At the r2SCAN level, ScInN2 (P3m1) (at 8 GPa) shows a length of lattice vector a of 3.531 Å, a lattice constant c of 5.258 Å, a density of 5.493 g/cm^3, a nearest-neighbor distance averaged over all atoms of 2.093 Å, a shortest In–X distance (X in the first shell) of 2.118 Å and a maximum first-shell bond length around indium of 2.159 Å. According to BEEF-vdW, Ag2 Be1 S4 Si1 (I4̄2m) has a Debye temperature derived from elastic moduli of 310.4 K. At the PBEsol level, Cd1 K1 Rb1 Te2 (I4̄m2) shows a hole effective mass (harmonic mean over directions) of 0.491 m_0, a shear modulus (VRH average) of 4.69 GPa, an E_VRH of 12.80 GPa, a C11 of 27.39 GPa and a C12 of 14.25 GPa. At the OFR2 level, ordered Sn₀.₅Ge₀.₅O (P4/nmm) (ε_[100] = +2%, uniaxial) shows a calculated VBM–CBM gap of 0.7 eV. At the rev-vdW-DF2 level, C1 Si1 (P6̄m2) (ε_[112̄0] = +1%, uniaxial) shows an average volume per atom of 14 Å³ per atom. Measurements on unstrained C1 Si1 (24-layer polytype, R3m) find a volume of 10.37 Å³/atom (diffraction). According to HSE06, ordered In₀.₂Ga₀.₆Al₀.₂P (R3m) has an average volume per atom of 21 Å³ per atom. According to HSE06+D3, IBr3 (P-1) (at 1 GPa) has a lowest zone-center optical phonon frequency (negative if imaginary) of 41.10 cm-1. According to mBJ, ordered Cd₀.₆Hg₀.₄S₀.₈Se₀.₂ (R3m) has a hole effective mass (harmonic mean over directions) of 0.424 m_0. At the r2SCAN+D3(BJ) level, Hf2 Pt1 Se8 Sn1 (P2/m) (ε_[100] = +1.2%, uniaxial) shows a calculated VBM–CBM gap of 0.0 eV. According to r2SCAN+rVV10, Cl4 Cs1 In1 Rb2 (P2/m) (remark: doubtful) has a hole effective mass (harmonic mean over directions) of 2.234 m_0. At the vdW-DF-cx level, Mn1 W3 (Cmmm) shows an average volume per atom of 15 Å³ per atom. According to r2SCAN, Mo2Pd5Ir (Amm2) (remark: without LO-TO splitting) has a highest Γ-point phonon frequency of 231 cm-1. According to PET-OMAD-S (machine-learned potential), CaLaPTe (R3m) has an incompressibility of 57 GPa. According to r2SCAN, Au2InSn7 (P1) (remark: doubtful) has a mixing energy relative to AuSn₄ and AuIn₄ in the Ccce structure of -3.855 meV per atom. At the PBEsol level, Al1 Ga1 S4 Sr1 (P4/nbm) shows an electron effective mass of 0.37 m_0. At the PBEsol level, Ga2S3 (Imm2) (+0.5% biaxial strain in the (001) plane) (remark: without LO-TO splitting) shows a highest Γ-point phonon frequency of 393 cm-1. Measurements on unstrained Ga2S3 (Cc) find a highest zone-centre phonon of 407 cm⁻¹ (powder, Raman scattering). At the PBEsol level, Se2 Sn1 Sr1 (R3̄m) (remark: without LO-TO splitting) shows a highest Γ-point phonon frequency of 149 cm-1. At the WC level, Bi2 Mg4 O1 (I4/mmm) shows a calculated VBM–CBM gap of 0.0 eV. According to PET-OMat-S (machine-learned potential), Au2 Ba2 Co1 O2 Se2 (I4/mmm) (in the Ba₂Ag₂CoO₂Se₂ lattice) has a lowest zone-center optical phonon frequency (negative if imaginary) of -53.36 cm-1. According to HSE06, B2 Ga1 N2 P1 (P3m1) has a calculated VBM–CBM gap of 0.0 eV. At the PBEsol+SOC level, W2Cr3Mo (Amm2) shows a density of states N(E) averaged over approximately E_F ± 0.2 eV of 0.679 states/eV per atom. At the LDA level, Ti5Mn3Ge4 (C2/m) shows a density of states N(E) averaged over approximately E_F ± 0.4 eV of 0.846 states/eV per atom, a spin polarization around the Fermi energy of 28.02 % and a max. atomic spin moment m_s of 1.804 Bohr magnetons. According to SevenNet-l3i5 (machine-learned potential), Ba1 La1 O6 Sn2 (Fm3̄m) (remark: without LO-TO splitting) has a highest Γ-point phonon frequency of 575 cm-1. According to LDA, ZrW2MoSi8 (Pmmm) has a calculated VBM–CBM gap of 0.0 eV. According to HSE06, tetragonal SiS2 (I-42d) (+1% uniaxial strain along [100], other dimensions held) has a calculated direct gap E_g,dir of 4.397 eV. At the LDA level, B3 Li1 N6 Sr4 (Im3̄m) (remark: without LO-TO splitting) shows a highest Γ-point phonon frequency of 1709 cm-1. At the MACE-MPA-0 (machine-learned potential) level, K2 O6 Ru1 Sc1 (Amm2) shows an incompressibility of 43 GPa. At the r2SCAN level, Mo1 Ni1 (Pmma) (+4.5% shear, axes [001] and [100]) (remark: without LO-TO splitting) shows a highest Γ-point phonon frequency of 266 cm-1. At the rev-vdW-DF2 level, MgTe (R-3m) (+0.5% biaxial strain in the (0001) plane) shows an energy relative to the unstrained structure of 0.386 meV per atom and a mean in-plane stress σ_∥ (positive = tensile) of 0.369 GPa. According to optB86b-vdW, ordered InP₀.₂₅Sb₀.₇₅ (R3m) (in the Ga₄PSb₃ lattice) has a density of states N(E) averaged over approximately E_F ± 0.2 eV of 0.038 states/eV per atom. According to r2SCAN+SOC, Ga1 Li1 S1 Se1 (I2₁2₁2₁) has an electron effective mass of 0.32 m_0. At the r2SCAN level, C5 Ti4 (I4/m) (in the Ti₄N₅ lattice) (remark: without LO-TO splitting) shows a highest Γ-point phonon frequency of 689 cm-1.